anisotropic Eliashberg theory in r²SCAN predicts that the hafnium titanium carbide Hf5TiC5 [C2/m, #12] has a superconducting transition temperature from anisotropic Eliashberg theory with the r2SCAN functional of 0.4 K.
anisotropic Eliashberg theory in r²SCAN gives the lanthanum platinum germanide LaPtGe [I4_1md, #109] a superconducting transition temperature from anisotropic Eliashberg theory with the r2SCAN functional of 6.6 K. In experiments on it, the superconducting temperature is 3.53 K (tI12 (LaPtSi type)).
anisotropic Eliashberg theory in r²SCAN predicts that ThSbTe [P4/nmm, #129] has a superconducting transition temperature from anisotropic Eliashberg theory with the r2SCAN functional of 0.2 K.
anisotropic Eliashberg theory in r²SCAN predicts that Zr3Rh3In intermetallic [Cmcm, #63] has a superconducting transition temperature from anisotropic Eliashberg theory with the r2SCAN functional of 0.6 K.
anisotropic Eliashberg theory in r²SCAN gives the titanium vanadium carbide TiVC2 [R-3m, #166] a superconducting transition temperature from anisotropic Eliashberg theory with the r2SCAN functional of 6.0 K.
anisotropic Eliashberg theory in r²SCAN gives La4P3Br [R-3m, #166] a superconducting transition temperature from anisotropic Eliashberg theory with the r2SCAN functional of 0.7 K.
anisotropic Eliashberg theory in r²SCAN gives BaAgIn4 [Cmcm] a superconducting transition temperature from anisotropic Eliashberg theory with the r2SCAN functional of 1.0 K.
anisotropic Eliashberg theory in r²SCAN predicts that Th2Pt3Al5 intermetallic [Cmc2_1, #36] has a superconducting transition temperature from anisotropic Eliashberg theory with the r2SCAN functional of 0.0 K.
anisotropic Eliashberg theory in r²SCAN gives YPt8P2 [C2/m] a superconducting transition temperature from anisotropic Eliashberg theory with the r2SCAN functional of 0.5 K.
anisotropic Eliashberg theory in r²SCAN predicts that Ti3Co3Ga [Cmcm] has a superconducting transition temperature from anisotropic Eliashberg theory with the r2SCAN functional of 0.8 K.
anisotropic Eliashberg theory in r²SCAN predicts that Ba3O2Cl [P-3m1, #164] has a superconducting transition temperature from anisotropic Eliashberg theory with the r2SCAN functional of 1.1 K.
anisotropic Eliashberg theory in r²SCAN gives the strontium calcium tin nitride Sr2CaSn2N2 [P2_1/m, #11] a superconducting transition temperature from anisotropic Eliashberg theory with the r2SCAN functional of 0.7 K.
anisotropic Eliashberg theory in r²SCAN gives CaHfPt2 [Fm-3m] a superconducting transition temperature from anisotropic Eliashberg theory with the r2SCAN functional of 1.5 K.
anisotropic Eliashberg theory in r²SCAN gives ZrRhCu intermetallic [Pnma, #62] a superconducting transition temperature from anisotropic Eliashberg theory with the r2SCAN functional of 0.5 K.
anisotropic Eliashberg theory in r²SCAN predicts that the zirconium molybdenum nitride ZrMoN [P4/nmm, #129] has a superconducting transition temperature from anisotropic Eliashberg theory with the r2SCAN functional of 1.9 K.
anisotropic Eliashberg theory in r²SCAN predicts that the titanium indium carbide Ti5In2C3 [R-3m, #166] has a superconducting transition temperature from anisotropic Eliashberg theory with the r2SCAN functional of 0.0 K.
anisotropic Eliashberg theory in r²SCAN predicts that Sc4AsS3 [I4/mmm] has a superconducting transition temperature from anisotropic Eliashberg theory with the r2SCAN functional of 2.0 K.
anisotropic Eliashberg theory in r²SCAN predicts that Ti4SiN3 [P6_3/mmc, #194] has a superconducting transition temperature from anisotropic Eliashberg theory with the r2SCAN functional of 7.1 K.
anisotropic Eliashberg theory in r²SCAN predicts that the scandium hafnium nitride ScHfN2 [R-3m, #166] has a superconducting transition temperature from anisotropic Eliashberg theory with the r2SCAN functional of 1.4 K.
anisotropic Eliashberg theory in r²SCAN predicts that A15 Ta3Sb has a superconducting transition temperature from anisotropic Eliashberg theory with the r2SCAN functional of 0.2 K. As measured, it has a superconducting temperature of 0.7 K (A15).
anisotropic Eliashberg theory in r²SCAN predicts that the zirconium copper oxide Zr4CuO2 [Cmcm, #63] has a superconducting transition temperature from anisotropic Eliashberg theory with the r2SCAN functional of 2.1 K.
anisotropic Eliashberg theory in r²SCAN predicts that the actinium germanide AcGe3 [P6_3/mmc, #194] has a superconducting transition temperature from anisotropic Eliashberg theory with the r2SCAN functional of 4.5 K.
anisotropic Eliashberg theory in r²SCAN gives the titanium niobium carbide TiNbC2 [R-3m, #166] a superconducting transition temperature from anisotropic Eliashberg theory with the r2SCAN functional of 5.4 K.
anisotropic Eliashberg theory in r²SCAN gives La2Pt4Ga3 intermetallic [Cmce, #64] a superconducting transition temperature from anisotropic Eliashberg theory with the r2SCAN functional of 5.5 K.
anisotropic Eliashberg theory in r²SCAN gives the yttrium cobalt gallium germanide YCoGa3Ge [Cmcm, #63] a superconducting transition temperature from anisotropic Eliashberg theory with the r2SCAN functional of 0.0 K.
anisotropic Eliashberg theory in r²SCAN gives rock-salt LaO [Fm-3m] a superconducting transition temperature from anisotropic Eliashberg theory with the r2SCAN functional of 12.5 K.
anisotropic Eliashberg theory in r²SCAN predicts that Sc2Pt3Ga5 intermetallic [Cmc2_1, #36] has a superconducting transition temperature from anisotropic Eliashberg theory with the r2SCAN functional of 1.3 K.
anisotropic Eliashberg theory in r²SCAN predicts that rock-salt scandium monosulfide [Fm-3m, #225] has a superconducting transition temperature from anisotropic Eliashberg theory with the r2SCAN functional of 9.2 K. Measurements on it find a superconducting temperature of 4.8 K (by specific heat, on a polycrystal).
anisotropic Eliashberg theory in r²SCAN predicts that the calcium zirconium arsenide CaZrAs2 [R-3m, #166] has a superconducting transition temperature from anisotropic Eliashberg theory with the r2SCAN functional of 0.0 K.
anisotropic Eliashberg theory in r²SCAN gives the hafnium titanium carbide HfTi5C5 [C2/m, #12] a superconducting transition temperature from anisotropic Eliashberg theory with the r2SCAN functional of 0.0 K.
anisotropic Eliashberg theory in r²SCAN predicts that RhGe (rhodium germanide) [Pnma, #62] has a superconducting transition temperature from anisotropic Eliashberg theory with the r2SCAN functional of 2.6 K. Experiment gives RhGe (Pnma) a superconducting temperature of 0.96 K.
anisotropic Eliashberg theory in r²SCAN predicts that LiOsGe4 [I4/mcm] has a superconducting transition temperature from anisotropic Eliashberg theory with the r2SCAN functional of 4.8 K.